DFT results

Compound & Symmetry & Case & Theory & Atomic volume [Å³/atom] & experiment \\
\hline
MgZn4S4Se & R3m & - & DFT (PBEsol) & 20.5 & - \\
CoAgK2F6 & No. 225 & - & PET-OMat-S (machine-learned potential) & 15.4 & - \\
rock-salt LiBr & No. 225 & under an applied pressure of 6 GPa & PBE+D4 & 17.2 & LiBr (Fm-3m) at ambient pressure: volume = 20.81 Å³/atom (diffraction) \\
YNaAsBr & No. 160 & biaxially strained by +2% in the (0001) plane & PET-OMAD-S (machine-learned potential) & 27.2 & - \\
AlGa2As3 & No. 156 & - & PBE+D3(BJ) & 23.1 & - \\
Hf4CoIr3Sb4 & P-43m & +1.5% uniaxial strain along [111] & MACE-MPA-0 (machine-learned potential) & 20.6 & - \\
Ga2Sc2SiO8 & No. 12 & - & DFT (PBE) & 11.9 & - \\
CuAu-ordered GaAlAs2 & - & uniaxial strain ∥ [100]: -1% & DFT-LDA & 22.0 & - \\
half-Heusler ZnLiN & - & - & MACE-MPA-0 (machine-learned potential) & 9.8 & volume = 9.67 Å³/atom (diffraction) \\
GePb8C & No. 44 & - & DFT (PBE) & 35.8 & - \\
Al2V3Ti3C4 & No. 164 & - & DFT (PBEsol) & 11.5 & - \\
HfSiO4 & No. 216 & - & AM05 & 23.1 & HfSiO4 (I41/amd): volume = 10.73 Å³/atom (diffraction) \\